Computed values

Crystal & Space group & Functional & Volume [Å³ per atom] & expt. \\
\hline
NiPd6InTe & C2/m, no. 12 & DFT (r2SCAN) & 16 & - \\
BaBiCuF7 & P21/c, no. 14 & DFT (r2SCAN) & 16 & - \\
Pd5Te3 & P2, no. 3 & r2SCAN+rVV10 & 20 & - \\
RhAs3 & Im-3 & DFT (r2SCAN) & 19 & volume 18.86 Å³/atom (diffraction) \\